Calculated properties

Task: estimate the M08-HX result for triclinic InSeS<sub>2</sub> [P1].
Answer: computed band gap 4.01 eV

Q: What does DD-PBE0 give for Cd2SrS3 [Immm]?
A: The computed band gap is 2.14 eV.

Task: estimate the r²SCAN+rVV10 result for orthorhombic BaSr<sub>2</sub>O<sub>3</sub> [Immm].
Answer: computed band gap 2.87 eV

Q: What does DFT-LDA give for Li3As [P63/mmc]?
A: The computed band gap is 0.64 eV.

Q: What does rVV10 give for orthorhombic LaIBr<sub>2</sub> [Cmc2<sub>1</sub>] (+2% axial strain along [100] at fixed cross-section)?
A: The computed band gap is 2.46 eV.

Q: What does TM give for orthorhombic lead(IV) sulfide [Pnnm]?
A: The computed band gap is 0.44 eV.

Task: estimate the HSE03+SOC result for rhombohedral NaBiSn<sub>2</sub>O<sub>6</sub> [R3].
Answer: computed band gap 3.03 eV

Task: estimate the r²SCAN+rVV10 result for orthorhombic CaHN [Ama2].
Answer: computed band gap 2.68 eV

Task: estimate the HSE06 hybrid DFT result for tetragonal Cs<sub>2</sub>AgCl<sub>7</sub> [I4/mmm] (ε_[001] = +1.6%, uniaxial).
Answer: computed band gap 1.84 eV

Task: estimate the vdW-DF result for YFI2 [P63/mmc] (+3% biaxial strain in the (11-20) plane, other dimensions held).
Answer: computed band gap 2.73 eV

Q: What does DD-r²SCANH give for cubic InAl<sub>3</sub>As<sub>4</sub> [P-43m] (ε_[001] = -1.6%, uniaxial)?
A: The computed band gap is 2.15 eV.

Task: estimate the vdW-DF3-opt1 result for rhombohedral Ca<sub>2</sub>MgAl<sub>3</sub> [R-3m].
Answer: computed band gap 0.00 eV

Task: estimate the HSE06 hybrid DFT result for rhombohedral Pb<sub>2</sub>Sn<sub>2</sub>SeTe<sub>3</sub> [R3m] (-1% equibiaxial strain in (0001)).
Answer: computed band gap 0.60 eV

Q: What does HSE06 hybrid DFT give for tetragonal Gd<sub>2</sub>BiO<sub>2</sub> [I4/mmm] ((001)-plane biaxial strain: +2%, cell clamped out of plane)?
A: The computed band gap is 0.00 eV.

Task: estimate the HSE06 hybrid DFT result for tetragonal HfZr<sub>3</sub>Ga<sub>4</sub>Sb<sub>4</sub> [I4mm].
Answer: computed band gap 0.00 eV

Q: What does HSE06 hybrid DFT give for orthorhombic GaAl<sub>2</sub>N<sub>3</sub> [Imm2] (at a pressure of 12 GPa)?
A: The computed band gap is 4.58 eV.
Experiment gives GaAl2N3 (alloy, P63mc) a band gap of 4.87 eV (film, optical transmittance and reflectance).